Simulation summary

crystal  space group  method  result  experimental value
InS₄SnZn  Imma  r2SCAN meta-GGA  unscreened Drude plasma energy 2.54 eV; minimum Drude plasma frequency over polarization directions 2.21 eV; lowest plasmon frequency 1.03 eV; transparency window width above the plasmon energy 0.49 eV; solar absorptivity of the opaque material 75 %; light transmittance τv of a 10 nm layer 77 %  -
Ag₂EuZn₃  P6/mmm  r2SCAN meta-GGA  unscreened Drude plasma energy 5.74 eV; minimum Drude plasma frequency over polarization directions 5.42 eV; lowest plasmon frequency 9.55 eV; −ε′/ε″ (633 nm) 0.96; solar absorptivity of the opaque material 27 %; light transmittance τv of a 10 nm layer 36 %  -
Ag₇Al₁₂Ca₂  P6̄  r2SCAN meta-GGA  unscreened Drude plasma energy 3.98 eV; minimum Drude plasma frequency over polarization directions 3.37 eV; lowest plasmon frequency 13.25 eV; −ε′/ε″ (633 nm) 0.30; solar absorptivity of the opaque material 29 %; light transmittance τv of a 10 nm layer 15 %  -
C₃NV₆  R3  r2SCAN meta-GGA  unscreened Drude plasma energy 3.23 eV; minimum Drude plasma frequency over polarization directions 2.75 eV; lowest plasmon frequency 13.38 eV; −ε′/ε″ (633 nm) 0.08; solar absorptivity of the opaque material 40 %; light transmittance τv of a 10 nm layer 20 %  -
Ca₂Ge₄Pd₃Rh  P4̄m2  r2SCAN meta-GGA  unscreened Drude plasma energy 4.53 eV; minimum Drude plasma frequency over polarization directions 2.31 eV; lowest plasmon frequency 13.95 eV; −ε′/ε″ (633 nm) 0.61; solar absorptivity of the opaque material 35 %; light transmittance τv of a 10 nm layer 35 %  -
Pd8Cu2Ge  C2/m  r2SCAN meta-GGA  unscreened Drude plasma energy 3.60 eV; minimum Drude plasma frequency over polarization directions 3.05 eV; −ε′/ε″ (633 nm) 0.51; solar absorptivity of the opaque material 33 %; light transmittance τv of a 10 nm layer 24 %; hyperbolic window width 0.00 eV  -
Au₄NbZn₃  P4/mmm  r2SCAN meta-GGA  unscreened Drude plasma energy 6.96 eV; minimum Drude plasma frequency over polarization directions 5.33 eV; lowest plasmon frequency 11.46 eV; −ε′/ε″ (633 nm) 0.45; solar absorptivity of the opaque material 28 %; light transmittance τv of a 10 nm layer 26 %  -
NbPd₂Zn  P4/mmm  r2SCAN meta-GGA  unscreened Drude plasma energy 5.55 eV; minimum Drude plasma frequency over polarization directions 5.37 eV; lowest plasmon frequency 11.71 eV; −ε′/ε″ (633 nm) 0.29; solar absorptivity of the opaque material 37 %; light transmittance τv of a 10 nm layer 24 %  -
Mg4NiIn  Immm  r2SCAN meta-GGA  unscreened Drude plasma energy 4.53 eV; minimum Drude plasma frequency over polarization directions 4.02 eV; lowest plasmon frequency 11.64 eV; −ε′/ε″ (633 nm) 0.79; solar absorptivity of the opaque material 26 %; light transmittance τv of a 10 nm layer 16 %  -
AuMg₃Pd₄  Pmmm  r2SCAN meta-GGA  unscreened Drude plasma energy 5.42 eV; minimum Drude plasma frequency over polarization directions 4.69 eV; −ε′/ε″ (633 nm) 0.53; solar absorptivity of the opaque material 33 %; light transmittance τv of a 10 nm layer 29 %; hyperbolic window width 0.00 eV  -
Au₂Ga₂Sr  P4/nmm  r2SCAN meta-GGA  unscreened Drude plasma energy 5.23 eV; minimum Drude plasma frequency over polarization directions 3.75 eV; lowest plasmon frequency 11.73 eV; −ε′/ε″ (633 nm) 0.73; solar absorptivity of the opaque material 30 %; light transmittance τv of a 10 nm layer 26 %  -
AlLa₈Zn₂  C2/m  r2SCAN meta-GGA  unscreened Drude plasma energy 2.51 eV; minimum Drude plasma frequency over polarization directions 2.33 eV; lowest plasmon frequency 11.17 eV; −ε′/ε″ (633 nm) 0.46; solar absorptivity of the opaque material 32 %; light transmittance τv of a 10 nm layer 19 %  -
LaMg₁₁Ni  C2/m  r2SCAN meta-GGA  unscreened Drude plasma energy 3.75 eV; minimum Drude plasma frequency over polarization directions 3.30 eV; lowest plasmon frequency 11.25 eV; −ε′/ε″ (633 nm) 0.93; solar absorptivity of the opaque material 27 %; light transmittance τv of a 10 nm layer 23 %  -
In₃Mg₂Sr₃  Cmcm  r2SCAN meta-GGA  unscreened Drude plasma energy 2.92 eV; minimum Drude plasma frequency over polarization directions 2.44 eV; lowest plasmon frequency 10.52 eV; −ε′/ε″ (633 nm) 0.50; solar absorptivity of the opaque material 41 %; light transmittance τv of a 10 nm layer 35 %  -
InRh₄Sc₂Zn  P4/mmm  r2SCAN meta-GGA  unscreened Drude plasma energy 4.31 eV; lowest plasmon frequency 13.15 eV; −ε′/ε″ (633 nm) 0.31; solar absorptivity of the opaque material 44 %; light transmittance τv of a 10 nm layer 34 %; hyperbolic window width 0.00 eV  -
CGaYb₃  Pm3̄m  r2SCAN meta-GGA  unscreened Drude plasma energy 2.65 eV; lowest plasmon frequency 7.23 eV; solar absorptivity of the opaque material 54 %; light transmittance τv of a 10 nm layer 41 %; mean interband ε″ (800–2500 nm) 23  -
Ag₄Al₂Mg  R3̄m  r2SCAN meta-GGA  unscreened Drude plasma energy 6.78 eV; minimum Drude plasma frequency over polarization directions 6.09 eV; lowest plasmon frequency 8.30 eV; −ε′/ε″ (633 nm) 0.76; solar absorptivity of the opaque material 25 %; light transmittance τv of a 10 nm layer 24 %  -
Mg2AgIn2  Amm2  r2SCAN meta-GGA  unscreened Drude plasma energy 7.92 eV; minimum Drude plasma frequency over polarization directions 7.34 eV; lowest plasmon frequency 10.68 eV; −ε′/ε″ (633 nm) 1.0; solar absorptivity of the opaque material 17 %; light transmittance τv of a 10 nm layer 15 %  -
LaRh3As  I4mm  r2SCAN meta-GGA  unscreened Drude plasma energy 3.21 eV; minimum Drude plasma frequency over polarization directions 3.09 eV; lowest plasmon frequency 8.70 eV; solar absorptivity of the opaque material 42 %; light transmittance τv of a 10 nm layer 21 %; hyperbolic window width 0.00 eV  -
BCHf₄S₂  P2/m  r2SCAN meta-GGA  unscreened Drude plasma energy 4.37 eV; minimum Drude plasma frequency over polarization directions 2.41 eV; lowest plasmon frequency 21.06 eV; solar absorptivity of the opaque material 49 %; light transmittance τv of a 10 nm layer 51 %; hyperbolic window width 0.84 eV  -
Ca₄Ge₃Pt  Pmm2  r2SCAN meta-GGA  unscreened Drude plasma energy 3.02 eV; minimum Drude plasma frequency over polarization directions 1.51 eV; lowest plasmon frequency 12.66 eV; solar absorptivity of the opaque material 56 %; light transmittance τv of a 10 nm layer 35 %; hyperbolic window width 0.25 eV  -
AuGe₂LaZn  I4̄m2  r2SCAN meta-GGA  unscreened Drude plasma energy 3.77 eV; minimum Drude plasma frequency over polarization directions 3.33 eV; lowest plasmon frequency 13.48 eV; solar absorptivity of the opaque material 43 %; light transmittance τv of a 10 nm layer 22 %; hyperbolic window width 0.00 eV  -
Mo  -  r2SCAN meta-GGA  unscreened Drude plasma energy 8.67 eV; lowest plasmon frequency 11.18 eV; solar absorptivity of the opaque material 34 %; light transmittance τv of a 10 nm layer 13 %; mean interband ε″ (800–2500 nm) 18  plasma energy = 7.46 eV (by Drude fit to optical constants)
Y5Pd2Te2  Cmce  r2SCAN+rVV10  unscreened Drude plasma energy 1.99 eV; minimum Drude plasma frequency over polarization directions 1.51 eV; lowest plasmon frequency 14.27 eV; −ε′/ε″ (633 nm) 0.14; solar absorptivity of the opaque material 53 %; light transmittance τv of a 10 nm layer 52 %  -
MnAl3  I4/mmm  r2SCAN meta-GGA  unscreened Drude plasma energy 3.99 eV; minimum Drude plasma frequency over polarization directions 3.39 eV; lowest plasmon frequency 17.28 eV; solar absorptivity of the opaque material 39 %; light transmittance τv of a 10 nm layer 12 %; hyperbolic window width 0.00 eV  -
NiRh₂Si  Fm3̄m  r2SCAN meta-GGA  unscreened Drude plasma energy 1.91 eV; lowest plasmon frequency 19.19 eV; solar absorptivity of the opaque material 42 %; light transmittance τv of a 10 nm layer 19 %; mean interband ε″ (800–2500 nm) 38  -
GdRhSi₂Tc  I4̄m2  r2SCAN meta-GGA  unscreened Drude plasma energy 3.99 eV; minimum Drude plasma frequency over polarization directions 3.72 eV; lowest plasmon frequency 17.47 eV; solar absorptivity of the opaque material 49 %; light transmittance τv of a 10 nm layer 27 %; hyperbolic window width 0.00 eV  -
CoPtRh₂  P4/mmm  r2SCAN meta-GGA  unscreened Drude plasma energy 6.99 eV; minimum Drude plasma frequency over polarization directions 6.64 eV; −ε′/ε″ (633 nm) 0.76; solar absorptivity of the opaque material 23 %; light transmittance τv of a 10 nm layer 13 %; hyperbolic window width 0.00 eV  -
Co2NiSb6  P-31m  r2SCAN meta-GGA  unscreened Drude plasma energy 3.91 eV; minimum Drude plasma frequency over polarization directions 3.61 eV; lowest plasmon frequency 16.67 eV; solar absorptivity of the opaque material 40 %; light transmittance τv of a 10 nm layer 12 %; hyperbolic window width 0.00 eV  -
Ir₂MoNb  P4/mmm  r2SCAN meta-GGA  unscreened Drude plasma energy 7.70 eV; minimum Drude plasma frequency over polarization directions 7.57 eV; lowest plasmon frequency 13.35 eV; solar absorptivity of the opaque material 35 %; light transmittance τv of a 10 nm layer 14 %; hyperbolic window width 0.00 eV  -
InIr₂La₆  C2/m  r2SCAN meta-GGA  unscreened Drude plasma energy 2.59 eV; minimum Drude plasma frequency over polarization directions 2.28 eV; lowest plasmon frequency 10.98 eV; −ε′/ε″ (633 nm) 0.18; solar absorptivity of the opaque material 40 %; light transmittance τv of a 10 nm layer 25 %  -
GeSiTa  P3₂12  r2SCAN meta-GGA  unscreened Drude plasma energy 3.65 eV; minimum Drude plasma frequency over polarization directions 3.45 eV; lowest plasmon frequency 20.30 eV; solar absorptivity of the opaque material 48 %; light transmittance τv of a 10 nm layer 14 %; hyperbolic window width 0.00 eV  -